Computed values

r2SCAN+D4 run on NbTeICl2 (#13) finished: ΔEf = -1.03 eV atom⁻¹
DD-r2SCANH with spin-orbit coupling run on CsNaCdO2 (C2/c) finished: smallest vertical gap relative to the band gap Eg, both from DD-r2SCANH = 0.00 eV
HSE06 run on Tl2CdO2 (R-3m) finished: theoretical electronic band gap = 1.06 eV
AFQMC on cohesion (with the RPA's size correction) run on thallium monochloride (#225) finished: E_coh (AFQMC) = 3.02 eV atom⁻¹, ratio of the correlation contribution to the total cohesive energy = 38 % [lab value: TlCl (Pm-3m): cohesive energy 2.6 eV per atom]
r2SCAN+U run on Na2Lu2FeO5 (#1) finished: max. atomic moment = 3.29 μB, saturation magnetization = 0.00 T, magnetic energy difference ΔE = E_other − EFM (lowest-energy other order) = -71 meV per magnetic atom
r2SCAN+U run on Ba3VSiO7 (#4) finished: ΔEf = -3.12 eV atom⁻¹
r2SCAN run on Zr5PbBi2 (#40) finished: magnetic moment per atom = 0.00 μ_B/atom
r2SCAN+U run on Cr3V5O16 (#1) finished: magnetic moment per atom = 0.46 μ_B/atom
HSE06 run on Rb2Ba2O3 (C2/m) finished: theoretical smallest valence-to-conduction band separation at the same k-point = 2.52 eV
r2SCAN+U run on K2NiF4-type dirubidium manganese tetrafluoride finished: max. atomic moment = 4.25 μB, saturation magnetization = 0.00 T, magnetic energy difference ΔE = E_other − EFM (lowest-energy other order) = -21 meV per magnetic atom
r2SCAN run on EuCuAs (P63/mmc) finished: max. atomic moment = 6.82 μB, saturation magnetization = 1.29 T, magnitude of the spin polarization at the Fermi level = 97 %, magnetic energy difference ΔE = E_other − EFM (lowest-energy other order) = 15 meV per magnetic atom [lab value: ordered moment 6.95 μB (hexagonal BeZrSi-type, for Eu, 1.5 K, powder neutron diffraction), saturation moment per atom 2.347 μB (hexagonal BeZrSi-type, single crystal, in a saturating field, 2 K, magnetometry)]
r2SCAN run on CeRu2B2C (#139), (114) surface finished: surface formation energy = 1.90 J/m^2